| Formula | Space group | Case | Method | Remark | Result | lab value |
|---|---|---|---|---|---|---|
| ScSnTe$_3$ | P$\bar{3}$1m | - | SCAN+rVV10 | - | volume 33.5 Å^3/atom | - |
| Ca3PBr3 | Pm-3m | - | PBEsol+D3(BJ)-ATM | without LO-TO splitting | highest Γ-point phonon frequency 243 cm^-1 | - |
| TiPt$_2$Ge$_3$ | Pm | - | LDA | doubtful: it includes the strain energy of another functional's geometry | E$_{form}$ -0.42 eV atom⁻¹ | - |
| Pb$_4$SnS$_4$Se | R$\bar{3}$m | -2% biaxial strain in the (0001) plane | HSE06 | - | volume 26.2 Å^3/atom | - |
| Na$_3$LuO$_3$ | Pm$\bar{3}$m | - | r²SCAN | - | volume 13.8 Å^3/atom | - |
| Cs$_2$PbBrI$_3$ | Immm | +1.6% biaxial strain in the (001) plane, other dimensions held | r²SCAN | without LO-TO splitting | highest Γ-point phonon frequency 90 cm^-1 | - |
| MgO | Fm-3m | - | LC-ωPBE | - | volume 9.2 Å^3/atom | volume 9.34 Å³/atom (300 K, diffraction) |
| Li$_2$AgAsS$_4$ | I$\bar{4}$2m | - | PBEsol on HSE06 bands with spin–orbit coupling | - | μ$_n$ (directional avg., T = 300 K) 36.56 cm²/Vs; μ$_e$ in the basal plane at 300 K 41.51 cm²/Vs; electron mobility along the c axis at 300 K 26.68 cm²/Vs | - |
| Ba$_2$SrCu$_6$Ga$_3$ | C2/m | - | HISS | doubtful | N(E) within ~0.4 eV of E$_F$ 0.448 states/eV per atom | - |
| Sc$_2$AlN$_3$ | I4/mmm | +2.25% uniaxial strain along [001] | vdW-DF-C09 | - | strain energy 5.381 meV atom⁻¹; uniaxial stress (+ tensile, − compressive) 7.039 GPa | - |
| Ti$_5$WSb$_2$ | P$\bar{4}$m2 | - | LDA | - | volume 16.4 Å^3/atom | - |
| Ta$_2$Nb$_2$Ru | I4/mmm | - | HSE06 | doubtful: it includes the strain energy of another functional's geometry | E$_{form}$ -0.33 eV atom⁻¹ | - |